First-principles data

| Crystal | Space group | System | experiment | Theory | Remark | Result |
|---|---|---|---|---|---|---|
| Ca1 Cu2 Sb2 Sr1 | P3̄m1, no. 164 | uniaxial [0001] strain of +2% | - | PBE | - | lattice constant a 4.498 Å; lattice constant c 8.729 Å; density 5.411 g/cm³; mean distance to the nearest neighbour 2.856 Å; shortest distance from Ca to its first shell of neighbours 3.290 Å; longest distance from Ca to its first shell of neighbours 3.331 Å |
| Ti3P-type Ta₃Si | - | uniaxial [001] strain of +1.6% | unstrained Ta3Si (PTi3 type, P42/n): density = 14.11 g/cm³; unstrained Ta3Si (Ti3P type, P42/n): a = 10.19, c = 5.17 Å | r2SCAN | - | lattice constant a 10.12 Å; lattice constant c 5.275 Å; density 14.03 g/cm³; mean distance to the nearest neighbour 2.580 Å; shortest distance from Ta to its first shell of neighbours 2.573 Å; longest distance from Ta to its first shell of neighbours 3.253 Å |
| Cr1 Fe1 Ni1 Pt1 | Pmm2, no. 25 | -0.75% (100) biaxial strain | - | r2SCAN | - | lattice constant a 2.719 Å; lattice constant b 3.590 Å; lattice constant c 5.224 Å; density 11.78 g/cm³; mean distance to the nearest neighbour 2.493 Å; shortest distance from Fe to its first shell of neighbours 2.417 Å |
| Co2 Ho9 P4 | P4/mbm, no. 127 | - | - | PBE | - | lattice constant a 12.83 Å; lattice constant c 3.942 Å |
| HfZr3O8 | Amm2 | at 10 GPa | - | PBE | - | lattice constant a 3.567 Å; lattice constant b 7.132 Å; lattice constant c 10.26 Å; density 7.381 g/cm³; mean distance to the nearest neighbour 2.072 Å; shortest distance from O to its first shell of neighbours 2.063 Å |
| Ag2 Cd1 Tl1 | Pmm2, no. 25 | - | - | PBE | - | lattice constant a 3.281 Å; lattice constant b 4.861 Å; lattice constant c 5.373 Å; density 10.32 g/cm³; mean distance to the nearest neighbour 3.006 Å |
| Ba3 O9 Ti2 Zr1 | P4/mmm, no. 123 | - | - | r2SCAN | - | lattice constant a 4.084 Å; lattice constant c 12.15 Å; density 6.085 g/cm³; mean distance to the nearest neighbour 2.171 Å |
| Mg3 O4 Zn1 | Cm, no. 8 | - | - | PBEsol | - | lattice constant a 10.39 Å; lattice constant b 3.486 Å; lattice constant c 10.40 Å; density 3.776 g/cm³; mean distance to the nearest neighbour 2.009 Å; β of the conventional cell 109.1 ° |
| Ni1 Ru1 Si1 Sn1 | Pmn2₁, no. 31 | +2.4% (100) biaxial strain | - | PBE | - | lattice constant a 3.571 Å; lattice constant b 6.426 Å; lattice constant c 5.657 Å; density 7.843 g/cm³; mean distance to the nearest neighbour 2.417 Å; shortest distance from Ru to its first shell of neighbours 2.362 Å |
| monoclinic Na₃YCl₆ | P2₁/c, no. 14 | - | a = 6.856, b = 7.255 Å (293 K, X-ray diffraction, on the paper's own axes) | r2SCAN | - | lattice constant a 6.767 Å; lattice constant b 7.247 Å; lattice constant c 12.05 Å; density 2.482 g/cm³; mean distance to the nearest neighbour 2.672 Å; β of the conventional cell 122.9 ° |
| alpha-PbF₂ | Pnma, no. 62 | +2.4% (001) biaxial strain | PbF2 (Pnma): a = 6.427, b = 3.891, c = 7.636 Å (diffraction, on the paper's own axes); unstrained PbF2 (orthorhombic, Pnma): density = 8.44 g/cm³ (298 K) | PBEsol | - | lattice constant a 6.545 Å; lattice constant b 3.950 Å; lattice constant c 7.491 Å; density 8.410 g/cm³; mean distance to the nearest neighbour 2.417 Å; shortest distance from F to its first shell of neighbours 2.393 Å |
| Ca2 O5 V2 | Pbam, no. 55 | uniaxial [100] strain of -2.4% | - | PBE | not the ground state | lattice constant a 5.170 Å; lattice constant b 10.55 Å; lattice constant c 3.908 Å; density 4.083 g/cm³; mean distance to the nearest neighbour 2.027 Å; shortest distance from O to its first shell of neighbours 1.923 Å |
| C1 N1 Ti4 | I4̄m2, no. 119 | - | - | PBEsol | - | lattice constant a 4.163 Å; lattice constant c 8.810 Å; density 4.731 g/cm³; mean distance to the nearest neighbour 2.059 Å; shortest distance from Ti to its first shell of neighbours 2.049 Å; longest distance from Ti to its first shell of neighbours 2.087 Å |
| marcasite FeS2 | Pnnm | -0.8% uniaxial strain along [001] | FeS2 (marcasite, Pnnm): a = 4.447, b = 5.429, c = 3.385 Å (single crystal, 160 K, Pnnm setting, single-crystal X-ray diffraction, on the paper's own axes); unstrained FeS2 (marcasite, Pnnm): density = 4.87 g/cm³ (298 K) | LDA | - | lattice constant a 4.362 Å; lattice constant b 5.313 Å; lattice constant c 3.300 Å; density 5.210 g/cm³; mean distance to the nearest neighbour 2.182 Å; shortest distance from Fe to its first shell of neighbours 2.182 Å |
| Al1 Ga1 N4 Sc2 | P3m1, no. 156 | -3% (0001) biaxial strain | - | PBEsol | - | lattice constant a 3.218 Å; lattice constant c 10.79 Å; density 4.165 g/cm³; mean distance to the nearest neighbour 1.958 Å; shortest distance from Ga to its first shell of neighbours 1.962 Å; longest distance from Ga to its first shell of neighbours 1.965 Å |
| Hf1 N3 Ti1 Zr1 | Imm2, no. 44 | -1.6% (001) biaxial strain | - | PBE | - | lattice constant a 3.116 Å; lattice constant b 4.408 Å; lattice constant c 9.614 Å; density 9.045 g/cm³; mean distance to the nearest neighbour 2.197 Å; shortest distance from Ti to its first shell of neighbours 2.202 Å |
| Li2TeO3 | Cc | -1% biaxial strain in the (100) plane | - | LDA | - | lattice constant a 5.417 Å; lattice constant b 9.159 Å; lattice constant c 6.046 Å; density 4.522 g/cm³; mean distance to the nearest neighbour 1.906 Å; shortest distance from O to its first shell of neighbours 1.883 Å |
| CaZn2P2 | P-3m1 | +1.5% biaxial strain in the (11-20) plane | unstrained CaZn2P2 (trigonal P-3m1 Zintl phase): a = 4.038, c = 6.836 Å (powder X-ray diffraction refinement) | PBEsol | - | lattice constant a 4.025 Å; lattice constant c 6.833 Å; density 4.078 g/cm³; mean distance to the nearest neighbour 2.513 Å; shortest distance from Zn to its first shell of neighbours 2.412 Å; longest distance from Zn to its first shell of neighbours 2.524 Å |
| F4 Fe1 O2 V1 | P3₁, no. 144 | - | - | PBE+U | - | lattice constant a 5.321 Å; lattice constant c 13.27 Å |
| O7 Sc2 Zr2 | Fd3̄m, no. 227 | - | - | PBEsol | - | lattice constant a 10.15 Å; density 4.887 g/cm³; mean distance to the nearest neighbour 2.097 Å |
| C7 Si6 Sn1 | I4̄m2, no. 119 | - | - | PBE | - | lattice constant a 3.161 Å; lattice constant c 31.47 Å; density 3.921 g/cm³; mean distance to the nearest neighbour 1.923 Å |
| Ce1 Ni1 Si2 | Cmcm, no. 63 | -1% (001) biaxial strain | unstrained Ce1 Ni1 Si2 (Ce1 Ni1 Si2 type, Cmcm): density = 6.12 g/cm³ (X-ray density, X-ray diffraction) | PBE | - | lattice constant a 4.070 Å; lattice constant b 16.16 Å; lattice constant c 4.088 Å; density 6.299 g/cm³; mean distance to the nearest neighbour 2.491 Å; shortest distance from Si to its first shell of neighbours 2.283 Å |
| Chevrel-phase NaMo₆Se₈ | - | -1.2% (0001) biaxial strain | unstrained NaMo6Se8 (R-3): a = 9.572, c = 11.716 Å (300 K, diffraction) | PBEsol | - | lattice constant a 9.361 Å; lattice constant c 11.80 Å; density 6.848 g/cm³; mean distance to the nearest neighbour 2.537 Å; shortest distance from Mo to its first shell of neighbours 2.505 Å; longest distance from Mo to its first shell of neighbours 2.752 Å |
| Al2 As2 In2 P1 Sb1 | Pm, no. 6 | -1% (100) biaxial strain | - | PBE | - | lattice constant a 6.072 Å; lattice constant b 4.208 Å; lattice constant c 8.425 Å; density 4.522 g/cm³; mean distance to the nearest neighbour 2.516 Å; shortest distance from P to its first shell of neighbours 2.407 Å |